Within DFT-r2SCAN, rhombohedral K$_{2}$BaSnI$_{6}$ (R3) (uniaxial [11$\bar{2}$0] strain of +1.6%, laterally clamped) (remark: without LO-TO splitting) is found to have a top optical phonon of 105 cm-1.

rhombohedral Cd$_{3}$Hg$_{2}$Se$_{5}$ (R3m) (+0.5% biaxial strain parallel to (10$\bar{1}$0)) was studied in DFT-r2SCAN (remark: without LO-TO splitting), where its top optical phonon equals 191 cm-1.

Within DFT-r2SCAN, monoclinic Si$_{2}$GeSn (Cm) (remark: without LO-TO splitting) is found to have a top optical phonon of 428 cm-1.

rhombohedral Ga$_{3}$Al$_{2}$N$_{4}$P (R3m) was studied in PET-OMAD-S (machine-learned potential) (remark: without LO-TO splitting), where its top optical phonon equals 739 cm-1.

Within PET-OMAD-S (machine-learned potential), tetragonal CuSn$_{2}$ (I4/mcm) (with the lattice vectors of AgSn$_{2}$) (remark: without LO-TO splitting) is found to have a top optical phonon of 100 cm-1.

PdNi2Al (P4/mmm) (-1.5% uniaxial strain along [001]) was studied in DFT-PBEsol (remark: without LO-TO splitting), where its top optical phonon equals 309 cm-1.

tetragonal BSi$_{2}$As (I$\bar{4}$2d) (+1.5% biaxial strain parallel to (001)) was studied in optB86b-vdW (remark: without LO-TO splitting), where its top optical phonon equals 711 cm-1.

Mg2PdNi (P4/mmm) was studied in vdW-DF2 (remark: doubtful: it relaxed to a cell whose proportions differ from the given one's by over 8%; without LO-TO splitting), where its top optical phonon equals 280 cm-1.

monoclinic RhPt$_{5}$ (C2/m) (+1.2% uniaxial strain parallel to [100]) was studied in DFT-HSE06 (remark: without LO-TO splitting), where its top optical phonon equals 207 cm-1.

Pt7Ni (Fm-3m) was studied in DFT-PBEsol (remark: without LO-TO splitting), where its top optical phonon equals 214 cm-1.

Within DFT-r2SCAN, In3Al2P2Sb3 (R3m) (remark: without LO-TO splitting) is found to have a top optical phonon of 420 cm-1.

Within DFT-r2SCAN, B11 TiAg (P4/nmm) (remark: without LO-TO splitting) is found to have a top optical phonon of 302 cm-1.

Within SevenNet-0 (machine-learned potential), SrMg3SnN4 (Cm) (remark: without LO-TO splitting) is found to have a top optical phonon of 622 cm-1.

Within DFT-HSE06, K3Ta2BiO9 (P-3m1) (+2.25% biaxial strain in the (0001) plane) (remark: without LO-TO splitting) is found to have a top optical phonon of 854 cm-1.

orthorhombic Ca$_{2}$Au (Cmce) was studied in DFT-HSE06 (remark: without LO-TO splitting), where its top optical phonon equals 174 cm-1.

Within PET-OMat-S (machine-learned potential), orthorhombic CoAu$_{2}$CuSn$_{2}$ (Immm) (+1.5% uniaxial strain parallel to [100]) (remark: not the ground state; without LO-TO splitting) is found to have a top optical phonon of 181 cm-1.

Within DFT (LDA), rhombohedral Ge$_{2}$Te$_{3}$ (R$\bar{3}$m) (remark: without LO-TO splitting) is found to have a top optical phonon of 184 cm-1.

rhombohedral SrBi$_{2}$ZrO$_{6}$ (R3) was studied in SevenNet-0 (machine-learned potential) (remark: without LO-TO splitting), where its top optical phonon equals 585 cm-1.

Within DFT-PBEsol, zircon-type lutetium(III) phosphate (remark: without LO-TO splitting) is found to have a top optical phonon of 1048 cm-1. Experiment gives it a highest zone-centre phonon of 1067 cm⁻¹ (295 K, micro-Raman).

monoclinic Cd$_{2}$Zn$_{3}$O$_{5}$ (Cm) (+1.2% uniaxial strain parallel to [100]) was studied in DFT-PBEsol (remark: without LO-TO splitting), where its top optical phonon equals 527 cm-1.

Within DFT-PBEsol, HfTiCN (Pmn21) (remark: without LO-TO splitting) is found to have a top optical phonon of 688 cm-1.

rhombohedral MgLu$_{2}$GeO$_{6}$ (R3) (+1.2% biaxial strain parallel to (0001)) was studied in DFT-r2SCAN (remark: without LO-TO splitting), where its top optical phonon equals 673 cm-1.

TlPbTeBr (R3m) (on the lattice of TlPbTeCl) was studied in DFT-PBEsol (remark: without LO-TO splitting), where its top optical phonon equals 120 cm-1.

Within DFT-HSE06, CsCl-type RhIn (Pm$\bar{3}$m) (+0.8% biaxial strain parallel to (110)) (remark: without LO-TO splitting) is found to have a top optical phonon of 179 cm-1.